tin dioxide (SnO₂) (space group #61)
functional: r2SCAN
static dielectric constant κ: 10.2
lab value: SnO2 (cassiterite, P42/mnm): static permittivity 14 (natural mineral, dielectric-liquid separation method)

BeTe₃Zn₂ (space group #156), at 1 GPa
functional: LDA (VWN)
calculated VBM–CBM gap: 1.60 eV

S₁₀Sn₃Ti₂ (space group #164)
functional: LDA
E_f: -1.01 eV atom⁻¹

HfN₂Ti₂ (space group #71)
functional: HSE06
bulk modulus B: 218 GPa

Pt2Pd2Mg (space group Immm)
functional: HSE12
DOS near EF (about ±0.2 eV): 0.371 states/eV per atom

GePbTe₄ (space group #97)
functional: HSE06
E_f: -0.04 eV atom⁻¹

LaCuAl (space group Imm2)
functional: PBEsol
E_f: -0.33 eV atom⁻¹

cubic cerium dioxide, +1% biaxial strain in the (111) plane
functional: DD-r2SCANH
calculated VBM–CBM gap: 3.25 eV
lab value: unstrained CeO2 (Fm-3m): optical gap 3.25 eV (from O 2p to Ce 4f states, at an unstated temperature, by diffuse reflectance)